- PbSnTe4Zn2 [P3m1]: PBEsol median energy of optical excitations 3.120 eV
- GeO4Ti [I-4]: PBEsol bulk modulus K 11 GPa
- ordered Hf0.25Zr0.75N [C2/m], -0.75% uniaxial deformation along [100]: SevenNet-l3i5 (machine-learned potential) strain-induced change in total energy 0.542 meV per atom, σ (uniaxial, tension positive) -1.911 GPa
- Ba2NbO6Ti [P4/mmm], +2.25% shear, axes [100] and [001]: r²SCAN+rVV10 N(E) within ~0.2 eV of EF 0.212 states/eV per atom
- C2H12N12O4 [C2/c], at 1 GPa: r²SCAN+D3(BJ) volume 9 Å³ per atom; vs lab value: C2H12N12O4 (C2/c) at ambient pressure: volume 9.21 Å³/atom (173 K, diffraction)
- Al4Co2Cu [R-3m]: optPBE-vdW N(E) within ~0.2 eV of EF 0.368 states/eV per atom
- MnSi [Pm-3m]: r2SCAN N(E) within ~0.2 eV of EF 0.938 states/eV per atom, average band velocity magnitude at EF 4.067 10⁵ m/s, modulus of rigidity (Hill average) 127.0 GPa, polycrystalline Young's modulus (Hill) 326.6 GPa, c11 386.0 GPa, c12 188.7 GPa
- Hg4Mg3Se2Te5 [R3m], +1.6% uniaxial deformation along [0001]: BEEF-vdW volume 35 Å³ per atom
- CaScSb2 [I4/mmm], +1.2% biaxial strain in the (001) plane: r²SCAN+rVV10 volume 28 Å³ per atom
- Fe5Ge2 [Ibam], (001)-plane biaxial strain: +2%: PBEsol lattice constant a 5.775 Å, lattice parameter b 11.36 Å, c 5.154 Å, volumetric mass density 8.338 g/cm3, mean nearest-neighbour (NN) spacing 2.458 Å, minimum first-shell distance around Fe 2.452 Å
- Nb3RuZr [R3m]: r2SCAN N(E) within ~0.2 eV of EF 0.905 states/eV per atom
- CoFeRhV [Pmmm]: PBEsol bulk modulus K 244 GPa
- AuCuK2Se2 [C2/m], (010)-plane biaxial strain: -0.75%: HSE06 computed smallest direct gap 2.403 eV, strain-induced change in total energy 0.777 meV per atom, average in-plane stress (tensile positive) -0.422 GPa
- Mg8Se16Si3Ti [Pm]: HSE06 computed band gap Eg 2.6 eV
- Al5PdY [P4/mmm], -1% uniaxial deformation along [100]: rVV10 N(E) within ~0.2 eV of EF 0.323 states/eV per atom, strain-induced change in total energy 0.928 meV per atom, σ (uniaxial, tension positive) -1.591 GPa
- SiSbTe3 [Cm], Cm order with 63% unlike pairs: OFR2 computed band gap Eg 0.0 eV; vs lab value: SiSbTe3 (R-3): band gap 0.6 eV (powder, optical absorption edge)